First-principles data

Calculations on the actinium magnesium oxide Ac$_2$MgO$_4$ (Cmce) with DFT-HSE06 yield a net magnetic moment of 0.00 μB per atom.

With PBE0, we obtain for SrO (strontium monoxide) (P6$_3$/mmc) a net magnetic moment of 0.00 μB per atom.

Calculations on the potassium lead oxide K$_2$Pb$_2$O$_3$ (I2$_1$3) with DFT-PBE yield a net magnetic moment of 0.00 μB per atom.

Calculations on K3P (P63/mmc) with r2SCAN+rVV10 yield a net magnetic moment of 0.00 μB per atom.

Calculations on KHf$_2$O$_3$F$_3$ (P$\bar{6}$) with DFT-r2SCAN yield a net magnetic moment of 0.00 μB per atom.

Calculations on Rb$_2$MoO$_4$ (dirubidium molybdate) (Pnma) with r2SCAN+rVV10 yield a net magnetic moment of 0.00 μB per atom.

With DFT-r2SCAN, we obtain for Ta$_2$Nb$_3$B$_4$N$_3$ (P$\bar{6}$m2) a net magnetic moment of 0.00 μB per atom.

Calculations on the barium vanadium oxide Ba$_2$V$_3$O$_9$ (P2$_1$) with r2SCAN+rVV10 yield a net magnetic moment of 0.00 μB per atom.

With HSEsol, we obtain for BiCuSCl$_2$ (Cmcm) a net magnetic moment of 0.00 μB per atom.

With DFT-r2SCAN, we obtain for Li$_4$SiO$_4$ (tetralithium silicate) (C2) a net magnetic moment of 0.00 μB per atom.

Experiment gives CuFe2O4 (inverse spinel, Fd-3m) a saturation moment per atom of 0.186 μB. With DFT-r2SCAN, we obtain for inverse spinel cupric ferrite (Imma) a net magnetic moment of 1.57 μB per atom.

With DFT-r2SCAN, we obtain for K2CuVS4 (Fddd) a net magnetic moment of 0.00 μB per atom.

With r2SCAN+rVV10, we obtain for MnP-type nickel monogermanide a net magnetic moment of 0.00 μB per atom.

Calculations on RbGd2F7 (Fd-3m) with DFT-PBE yield a net magnetic moment of 0.00 μB per atom.

Calculations on Ga$_4$P$_5$H$_3$ (P1) with DFT-r2SCAN yield a net magnetic moment of 0.00 μB per atom.

Calculations on CuTe$_2$I (C222$_1$) with r2SCAN+D3 yield a net magnetic moment of 0.00 μB per atom.

Experimentally, ZrMnP (Pnma) has a net moment of 0.633 μB/atom (at 50 K, by magnetometry, on a single crystal). With DFT-PBE, we obtain for the zirconium manganese phosphide ZrMnP (Pnma) a net magnetic moment of 0.65 μB per atom.

Calculations on NaLa(CO$_3$)$_2$ (Pmc2$_1$) with DFT-r2SCAN yield a net magnetic moment of 0.00 μB per atom.

Calculations on the iron aluminum silicide Fe$_5$AlSi$_2$ (R$\bar{3}$m) with DFT-r2SCAN yield a net magnetic moment of 0.00 μB per atom.

Calculations on the thorium tin arsenide ThSnAs$_2$ (P4/mmm) with DFT-PBE yield a net magnetic moment of 0.00 μB per atom.

Calculations on BiHg3Br3 (P31m) with r2SCAN+D4 yield a net magnetic moment of 0.00 μB per atom.

With r2SCAN+rVV10, we obtain for AlSbO3 (R-3) a net magnetic moment of 0.00 μB per atom.

Calculations on the manganese iron boride Mn$_3$Fe$_2$B$_2$ (C2/c) with DFT-r2SCAN (remark: the magnetic order is undecided) yield a net magnetic moment of 1.90 μB per atom.

With r2SCAN+U, we obtain for the cadmium iron fluoride CdFe$_2$F$_6$ (C2/m) (remark: the magnetic order is undecided) a net magnetic moment of 0.00 μB per atom.

With DFT-PBE, we obtain for samarium monoaluminate perovskite (remark: 4f moments left out) a net magnetic moment of 0.00 μB per atom.

With r2SCAN+U, we obtain for Cs3Mn3V4O16 (P-1) (remark: the magnetic order is undecided) a net magnetic moment of 0.46 μB per atom.

With r2SCAN+U, we obtain for the francium nickel chloride Fr$_7$Ni$_2$Cl$_{11}$ (C2/m) a net magnetic moment of 0.00 μB per atom.

With DFT-HSE06, we obtain for Li$_2$SiF$_6$ (lithium silicofluoride) (P4$_2$/mnm) a net magnetic moment of 0.00 μB per atom.

Calculations on Rb$_2$O (rubidium(I) oxide) (P$\bar{6}$) with DFT-r2SCAN yield a net magnetic moment of 0.00 μB per atom.

With DFT-r2SCAN, we obtain for ordered Rb$_{0.5}$K$_{1.5}$S (Pn$\bar{3}$m) a net magnetic moment of 0.00 μB per atom.

Calculations on BiB2AsO6 (C2) with DFT-HSE06 yield a net magnetic moment of 0.00 μB per atom.

As measured, TmCuAl (P-62m) has a saturation moment per atom of 1.57 μB (Fe2P type, printed per rare-earth atom). With DFT-r2SCAN, we obtain for TmCuAl intermetallic (P$\bar{6}$2m) (remark: 4f moments left out) a net magnetic moment of 0.00 μB per atom.